{"compound": "Pb2SnRuO6", "space_group": "P4/mmm, No. 123", "method": "SevenNet-l3i5 (machine-learned potential)", "lowest Γ-point phonon frequency excluding acoustic modes (imaginary reported as negative) [cm^-1]": -98.79}
{"compound": "ScAlO3", "space_group": "R3, No. 146", "system": "R3-type order, 50% pairs of dissimilar atoms", "method": "rigid-ion Morse (force field)", "atomic volume [Å^3/atom]": 10.1, "experiment": "ScAlO3 (Pnma): volume = 9.30 Å³/atom (283 K, diffraction)"}